DFT results

## Sc₃AsTe₃ [#11], (0 1 0) face, 9.9 Å film
DFT (LDA) results
ionization energy: 5.2 eV

## Hf2PdCu2 [P4/mbm], (100) surface, 13.6 Å film
DFT (r2SCAN) results
E_vac − E_F: 3.8 eV

## NbCa₂N₃ [#36], C at the N position (5-fold site), 8.33% C
r²SCANh results
calculated largest energy gap near the Fermi level: 1.649 eV
calculated gap between the highest occupied and lowest unoccupied levels: 1.489 eV
total spin moment m_s of the cell: 1 μ_B
maximum atom-resolved spin moment: 0.485 μ_B

## TlCoCl₃ (thallium cobalt trichloride) [#194], (10-10) face, 5.9 Å film
PET-OMat-S (machine-learned potential) results
surface energy per unit area: 0.0 J/m2

## K₄RbF₅, (110) film, about 11 Å thick ({321} on the underlying cubic axes), with Cs for the outermost K
hybrid DFT (HSE06) results
calculated VBM–CBM gap: 5.9 eV

## NiCo₃Ir [#160], (11-20) face, 3.8 Å film
BEEF-vdW results
net magnetization: 1.3 μB/atom

## CuPdAsO [#129], neutral Pd-on-Cu antisite defect, 32-atom cell
DFT (r2SCAN) results
average DOS within approximately ±0.4 eV of the Fermi level: 0.548 states/eV per atom

## GaTi₆N [#148], (11-20) face, 11.5 Å film
DFT (PBEsol) results
surface energy per unit area: 2.3 J/m2

## Ir₂VTe₄Se₂ [#8]
SevenNet-0 (machine-learned potential) results
formation enthalpy: -0.3 eV/atom

## GaY₈Ge₃Te₄ [#166], neutral Ge-on-Te antisite defect (site 1 of 2), 32-atom cell, from the pure elements
hybrid DFT (HSE06) results
remark: doubtful: it includes the strain energy of another functional's geometry
ΔE_f: 2.3 eV

## NbTi₄N₄ [#87]
DFT (r2SCAN) results
formation enthalpy: -1.7 eV/atom

## Sr-hardystonite (strontium zinc silicate), Bi at the Si position, 1 in 8
DFT (r2SCAN) results
total spin moment m_s of the cell: 1 μ_B
maximum atom-resolved spin moment: 0.365 μ_B

## CdMgBaPAs [#36]
MS0 results
effective mass of electrons: 0.41 m_0

## HfTi2Ru6Fe3C3 [C2/m]
PET-OMat-S (machine-learned potential) results
bulk elastic modulus: 242 GPa

## Au₄SrSb [#216], neutral Sr-on-Sb antisite defect, 24-atom cell
DFT (PBEsol) results
average DOS within approximately ±0.4 eV of the Fermi level: 0.258 states/eV per atom

## Rh₂MnSc [#225]
PBEsol+DMFT results
largest lasting magnetic moment of any d shell in the paramagnetic regime: 3.950 μ_B
maximum short-time (τ = 0) d-shell moment: 4.054 μ_B

## SnRh₆Mo [#123], Ge at the Sn position, 1 in 4
r²SCAN+SOC results
average DOS within approximately ±0.4 eV of the Fermi level: 0.664 states/eV per atom

## CuPd₃Ba₈ [#166], In at the Pd position, 1 in 6
DFT (r2SCAN) results
unit-cell parameter a: 9.413 angstrom
length of lattice vector c: 22.79 angstrom
avg. dopant–NN distance (6 neighbors): 3.388 angstrom
change in cell volume per atom: 3.706 %

## Sc4NiCu2Ga [R-3m], (11-20) surface, 6.8 Å film
DFT (r2SCAN) results
E_vac − E_F: 3.7 eV

## In2Ga3As3Sb2 [Cm], Te substituting for As (site 1 of 3), 1 in 9
DFT (r2SCAN) results
lattice constant b: 4.320 angstrom
avg. dopant–NN distance (4 neighbors): 2.807 angstrom

## BeHg5Te6 [Cm], (010) surface, 20.2 Å film
hybrid DFT (HSE06) results
ionization energy: 5.3 eV

## Au3Ag2Bi3 [P63/mcm], Cd substituting for Ag, 1 in 8
HSEsol results
average DOS within approximately ±0.4 eV of the Fermi level: 0.316 states/eV per atom

## RuAl2 [Fddd], (100) surface, 8.2 Å film
DFT (LDA) results
calculated VBM–CBM gap: 0.0 eV
lab value: bulk RuAl2 (Fddd): band gap 0.3 eV (polycrystal, 95% dense, Arrhenius fit of resistivity above 500 K)

## RhPbBaGe₂ [#42]
DFT (PBEsol) results
Debye characteristic temperature from elastic data: 239.5 K